DFT results

Experiment gives CoSb2O6 (P42/mnm) an ordered moment of 3.3 μB (powder, for Co, neutron diffraction). trirutile cobalt(II) antimonate was studied in optB88-vdW, where its local spin moment on Co equals 2.48 Bohr magnetons.
Within revPBE, Co2FeGa (Fm-3m) is found to have a local spin moment on Co of 1.23 Bohr magnetons and a local spin moment on Fe of 2.81 Bohr magnetons.
Within r2SCAN, trirutile cobalt(II) tantalate is found to have a local spin moment on Co of 2.57 Bohr magnetons.
Within revTPSS, B2 CoAl (Pm-3m) is found to have a local spin moment on Co of 0.00 Bohr magnetons.
As measured, Sr2Co2O5 (Ima2) has an ordered moment of 3.12 μB (for Co, give or take 0.13, the larger of two, on the octahedral site, at 10 K, by neutron diffraction, on a powder). Within LDA, Sr2Co2O5 (Ima2) is found to have a local spin moment on Co of 1.65 Bohr magnetons and a local spin moment on O of 0.17 Bohr magnetons.
α-dicobalt silicide was studied in vdW-DF-cx, where its local spin moment on Co equals 0.31 Bohr magnetons.
Within rVV10, LuCoC2 (Amm2) is found to have a local spin moment on Co of 0.00 Bohr magnetons.
Measurements on CoTiO3 (R-3) find an ordered moment of 3.08 μB (for Co, at 1.5 K, by neutron diffraction, on a powder). cobalt titanium trioxide (R-3) was studied in BLYP, where its local spin moment on Co equals 2.43 Bohr magnetons.
Within revPBE, CoNb2O6 (Pbcn) is found to have a local spin moment on Co of 2.48 Bohr magnetons.
Experiment gives Co (P63/mmc) an ordered moment of 1.71 μB (powder, for Co). Within HSE06, hcp cobalt metal is found to have a local spin moment on Co of 2.25 Bohr magnetons.
Experimentally, Co2MnGe (Fm-3m) has an ordered moment of 0.75 μB (for Co, spin moment, neutron scattering) and an ordered moment of 3.61 μB (for Mn, spin moment, neutron scattering). Within B3LYP, Co2MnGe (Fm-3m) is found to have a local spin moment on Co of 1.06 Bohr magnetons and a local spin moment on Mn of 3.49 Bohr magnetons.
When Co2MnSn (Fm-3m) is measured, the ordered moment is 0.75 μB (L2_1, for Co) and the ordered moment is 4 μB (L2_1, for Mn). Co2MnSn (Fm-3m) was studied in r2SCAN0, where its local spin moment on Co equals 1.90 Bohr magnetons and its local spin moment on Mn equals 4.21 Bohr magnetons.